First-principles data

2H-SnS2, +1.6% equibiaxial strain in (0001), other strain components zero
functional: PBE+D3
calculated smallest direct gap: 1.335 eV
experiment: unstrained SnS2 (P-3m1): smallest direct gap 2.88 eV (optical measurement)

Si7C (space group P3m1), -0.8% uniaxial strain along [11-20]
functional: DFT (r2SCAN)
remark: doubtful: it includes the strain energy of another functional's geometry
energy relative to the unstrained cell: -0.025 meV/atom

ordered In0.5Ga0.5P0.5As0.5 (space group P3m1), uniaxial [0001] strain of +2.25%
functional: PET-OMAD-S (machine-learned potential)
lowest optical phonon at the zone centre (negative if imaginary): 52.28 cm⁻¹

Li3Ba4Co2P6 (space group Cmcm)
functional: DFT (PBE)
volume: 24 Å³ per atom

CrP2 (space group P6/mmm)
functional: DFT (PBEsol)
remark: not the ground state
calculated band gap: 0.0 eV

GeTi2O6 (space group C222)
functional: PBE0
calculated band gap: 6.1 eV

Sr2AgGaO4 (space group P4/mmm), shear strain of +4.5% between the [110] and [001] directions
functional: PET-OMAD-S (machine-learned potential)
energy relative to the unstrained cell: 1.520 meV/atom
shear stress: 0.737 GPa

high-temperature clinoenstatite (MgSiO3) (space group C2/c), +3% equibiaxial strain in (001), other strain components zero
functional: rigid-ion Morse (force field)
energy relative to the unstrained cell: 10.42 meV/atom
mean in-plane stress, positive in tension: 4.437 GPa

SnGe2Se3 (space group Cm), +1.6% (001) biaxial strain
functional: DFT (PBE)
energy relative to the unstrained cell: 2.414 meV/atom
mean in-plane stress, positive in tension: 0.963 GPa

Pd3Ni4 (space group R-3m), ISPIN = 1
functional: DFT-LDA
remark: doubtful
density of states within about 0.4 eV of the Fermi level: 1.973 states/eV per atom

Pb2Zr2N3Cl3 (space group Pmm2)
functional: DFT (r2SCAN)
calculated band gap: 0.0 eV

GeSi2N4 (space group I-42d)
functional: r²SCAN0
calculated band gap: 5.6 eV

TaWTe4, two-dimensional crystal, -1% equibiaxial in-plane strain
functional: revPBE
work function: 4.6 eV

ordered YSc0.5In1.5N3 (space group C2)
functional: DFT (r2SCAN)
lattice constant a: 5.822 Å
lattice constant b: 9.923 Å
lattice constant c: 5.822 Å
density: 6.846 g/cm³
mean distance to the nearest neighbour: 2.316 Å
β of the conventional cell: 110.1 °

CdSb2TiS6 (space group R3)
functional: PBEsol+U
volume: 22 Å³ per atom

η-Fe2C, +3% equibiaxial strain in (100), other strain components zero
functional: DFT (PBEsol)
calculated band gap: 0.0 eV